- Na2H4NiSe2O10 (space group P-1), Te substituting for Se, 1 in 4: DD-RSH-CAM calculated widest gap near the Fermi level 7.457 eV, calculated gap between filled and empty levels 7.457 eV, net spin moment of the cell 4 μB, largest spin moment on one atom 1.871 μB
- tetragonal ordered Mg$_{0.25}$Cd$_{0.25}$Zn$_{0.5}$O (space group #111), neutral Mg antisite on the Zn site (Mg$_{Zn}$), 32 atoms per supercell: vdW-DF3-opt1 calculated widest gap near the Fermi level 0.934 eV, calculated gap between filled and empty levels 0.934 eV
- In3GaN4 (space group P-4m2): HSE06 calculated widest gap near the Fermi level 0.875 eV, calculated gap between filled and empty levels 0.875 eV
- InAl3P3As (space group Cm): revTPSS calculated widest gap near the Fermi level 1.495 eV, calculated gap between filled and empty levels 1.495 eV
- monoclinic MgCd$_{5}$Te$_{6}$ (space group #3), neutral Mg antisite on the Cd site (Mg$_{Cd}$) (site 1 of 3), 24 atoms per supercell: HSE06 calculated widest gap near the Fermi level 1.908 eV, calculated gap between filled and empty levels 1.908 eV
- SnGe4SiN8 (space group I-4), neutral Ge vacancy, 28-atom cell: PBEsol+SOC (remark: doubtful) calculated widest gap near the Fermi level 0.934 eV
- rhombohedral LiCa$_{3}$SbO$_{6}$ (space group #167): HSE06 calculated widest gap near the Fermi level 5.510 eV, calculated gap between filled and empty levels 5.510 eV
- P2S7 (space group P-1), neutral P vacancy (site 1 of 2), 36-atom cell: HSE06+D3 calculated widest gap near the Fermi level 1.492 eV, calculated gap between filled and empty levels 1.492 eV, net spin moment of the cell 1 μB, largest spin moment on one atom 0.371 μB
- monoclinic MgPb$_{3}$SnS$_{5}$ (space group #8), neutral Pb self-interstitial (Pb$_{i}$), 30 atoms per supercell: HSE06 calculated widest gap near the Fermi level 0.703 eV, calculated gap between filled and empty levels 0.703 eV
- tetragonal ordered AlP$_{0.25}$As$_{0.75}$ (space group #121), Ge-for-P substitution (Ge$_{P}$), 1 out of 5: PBEsol+D3(BJ) calculated widest gap near the Fermi level 1.060 eV, calculated gap between filled and empty levels 0.000 eV
- Hf2Ti2S5Se3 (space group P3m1), Nb substituting for Hf (site 1 of 2), 1 in 8: HSE06+D3(BJ) (remark: doubtful: a missing or small moment may come from starting with too little spin, or none) calculated widest gap near the Fermi level 0.202 eV, calculated gap between filled and empty levels 0.000 eV
- rhombohedral KB$_{2}$SbO$_{6}$ (space group #148), neutral Li at an interstitial site (Li$_{i}$), 40 atoms per supercell: r2SCANh calculated widest gap near the Fermi level 2.877 eV, calculated gap between filled and empty levels 1.120 eV, net spin moment of the cell 1 μB, largest spin moment on one atom 0.206 μB
- Tl2CuAsO4 (space group P21), Sb substituting for As, 1 in 4: evGW0@r2SCAN calculated widest gap near the Fermi level 3.318 eV, calculated gap between filled and empty levels 3.318 eV
- dreyerite (BiVO$_{4}$), Hf-for-Bi substitution (Hf$_{Bi}$), 1 out of 6: TPSSh calculated widest gap near the Fermi level 2.596 eV, calculated gap between filled and empty levels 0.310 eV, net spin moment of the cell 1 μB, largest spin moment on one atom 0.436 μB
- AgTaF6 (space group P42/mcm), Br substituting for F (site 1 of 2), 1 in 24: PBEsol calculated widest gap near the Fermi level 2.906 eV, calculated gap between filled and empty levels 2.906 eV
- monoclinic Ag$_{2}$CdSiSe$_{2}$Te$_{2}$ (space group #5): r2SCAN+D3(BJ) calculated widest gap near the Fermi level 0.842 eV, calculated gap between filled and empty levels 0.842 eV
- rhombohedral Ga$_{7}$Te$_{10}$ (space group #155), Si-for-Te substitution (Si$_{Te}$) (site 5 of 5), 1 out of 20: HSE06 calculated widest gap near the Fermi level 1.207 eV, calculated gap between filled and empty levels 1.207 eV
- orthorhombic CrSCl (space group #59), neutral Cu at an interstitial site (Cu$_{i}$), 24 atoms per supercell: HSE06 calculated widest gap near the Fermi level 1.108 eV, calculated gap between filled and empty levels 0.000 eV, net spin moment of the cell 25 μB, largest spin moment on one atom 3.249 μB
- monoclinic Bi$_{2}$SSe$_{2}$ (space group #12), Sn-for-Bi substitution (Sn$_{Bi}$), 1 out of 14: HSE06 calculated widest gap near the Fermi level 0.753 eV, calculated gap between filled and empty levels 0.000 eV
- hexagonal LaBr$_{3}$ (space group #176), neutral O at an interstitial site (O$_{i}$), 24 atoms per supercell: HSE06 calculated widest gap near the Fermi level 4.037 eV, calculated gap between filled and empty levels 4.037 eV; vs observed: undoped LaBr3 (P63/m): band gap 5.9 eV
- willemite-II Si$_{3}$N$_{4}$, C-for-N substitution (C$_{N}$), 1 out of 16: LDA calculated widest gap near the Fermi level 2.517 eV, calculated gap between filled and empty levels 0.526 eV; vs observed: undoped Si3N4 (amorphous): band gap 5.0 eV (approximate value)
- ramsdellite TiO2 (space group Pnma): revM06 calculated widest gap near the Fermi level 6.263 eV, calculated gap between filled and empty levels 6.263 eV; vs observed: TiO2 (phase not stated): band gap 3.2 eV
- hexagonal La2O3 (space group P-3m1), Si substituting for O (6-fold site), 5.56% Si: r²SCAN calculated widest gap near the Fermi level 0.933 eV, calculated gap between filled and empty levels 0.000 eV; vs observed: undoped La2O3 (P-3m1): band gap 6.0 eV (indirect, approximate)
- La2Se3 (space group P21/m): r2SCAN+D3(BJ) calculated widest gap near the Fermi level 1.092 eV, calculated gap between filled and empty levels 1.092 eV; vs observed: La2Se3 (I-43d): band gap 2.3 eV